Calculated properties

Calculations on the (0 0 1) face of tetragonal Cu4Pd4Pt (I4/mmm) (d_slab = 7.4 Å) with HSE06 hybrid DFT (remark: doubtful) yield an average DOS within approximately ±0.2 eV of the Fermi level of 0.322 states/eV per atom.
Calculations on the (0 0 1) face of B-Ta2O5 (C2/c) (d_slab = 8.1 Å) with HSEsol yield a calculated smallest valence-to-conduction band gap at the same k-point of 4.497 eV. As measured, bulk Ta2O5 (Amm2) has a band gap of 4.0 eV (powder, diffuse reflectance).